First-principles data

| Compound | Symmetry | Method | Theoretical band gap [eV] | expt. |
|---|---|---|---|---|
| KGeSiH | #156 | G0W0 with spin-orbit coupling | 2.47 | - |
| wurtzite GeSi | P63mc | HSE | 0.97 | Si0.5Ge0.5 (alloy, amorphous): optical gap 1.43 eV (film, hydrogenated a-Si,Ge:H, about 50 at.% Ge, magnetron sputtered, Tauc plot) |
| calcium perrhenate | #12 | r²SCAN | 4.60 | - |
| NaN3 | R-3m | HSE | 5.48 | - |
| CrPSe$_{3}$ | #12 | HSE | 0.97 | - |
| Mg(HCO$_{2}$)$_{2}$ | #14 | r²SCAN | 5.36 | - |
| Li$_{2}$CuAl$_{3}$ | #194 | r²SCAN | 0.00 | - |
| Cu$_{3}$AsS$_{4}$ | #31 | HSE | 0.96 | band gap 1.24 eV |
| FrMgF$_{3}$ | #221 | r²SCAN | 6.91 | - |
| TiPd3 | I4/mmm | r²SCAN | 0.00 | - |
| ZnPtUO$_{6}$ | #149 | HSE | 3.07 | - |
| HgSbAsS$_{4}$ | #1 | HSE | 1.83 | - |
| Ba$_{2}$PaSbO$_{6}$ | #146 | HSE | 3.47 | - |
| cadmium(II) thiocyanate | #12 | DD-r2SCANH with spin-orbit coupling | 5.60 | - |
| Al$_{2}$Ti$_{3}$S$_{6}$Cl$_{6}$ | #162 | HSE | 0.83 | - |
| In3SbTe2 | I4/mmm | r2SCAN+rVV10 | 0.00 | - |